Calculated properties

[HISS] ZnInF5 in C2/c, neutral F vacancy (site 3 of 3), 28-atom cell: calculated largest energy gap near the Fermi level = 3.983 eV, calculated gap between the highest occupied and lowest unoccupied levels = 1.627 eV, total spin magnetic moment of the cell = 1 μ_B, maximum local spin moment = 0.191 μ_B
[DFT-HSE06] Ga2Te5(1 0 1) surface in I4/m, 10.3 Å film: calculated VBM–CBM gap = 1.54 eV [lab value: Ga2Te5 (I4/m): smallest direct gap 1.36 eV (film, optical absorption corrected for scattering)]
[PET-MAD-S 1.6 (machine-learned potential)] La4PtSeTe2 in Imma: bulk elastic modulus = 59 GPa
[DFT-HSE06] TaNbIn(1 0 0) surface in I4mm, 8.7 Å film: density of electronic states g(E) within roughly 0.2 eV on either side of the Fermi level = 0.793 states/eV per atom
[HSEsol] Au2CuZrTe4 in Fmm2 (remark: doubtful: it relaxed to a cell whose proportions differ from the given one's by over 8%): atomic volume = 29.4 A^3/atom
[DFT-PBEsol] Pb2SnS3(0 0 1) surface in Immm, 18.6 Å film (remark: doubtful): work function Φ = 3.86 eV
[DFT-HSE06] Rh2B, slab cut parallel to the (001) plane, about 8 Å thick: work function Φ = 5.12 eV
[HSE03] Mg3Zr4(0001) surface in P63/m, 5.0 Å film: calculated VBM–CBM gap = 0.00 eV
[DFT-HSE06] Cs2CuAuCl2Br4 in I4/mmm, (100) surface, 14.9 Å film: electron affinity (EA) = 4.92 eV
[EV93] TaFePt2 in I4/mmm, neutral Ta-on-Pt antisite, 36-atom cell: density of electronic states g(E) within roughly 0.4 eV on either side of the Fermi level = 0.655 states/eV per atom, spin polarisation near the Fermi level = -30.88 %, total spin magnetic moment of the cell = 20.23 μ_B, maximum local spin moment = 2.600 μ_B
[DFT-PBEsol] Tc2P3(1 0 0) surface in C2/m, 10.2 Å film: density of electronic states g(E) within roughly 0.2 eV on either side of the Fermi level = 0.517 states/eV per atom
[PBEsol+D3(BJ)] CdZnTe2(1 1 0) surface in Pmc21, 7.7 Å film: ionization potential = 5.34 eV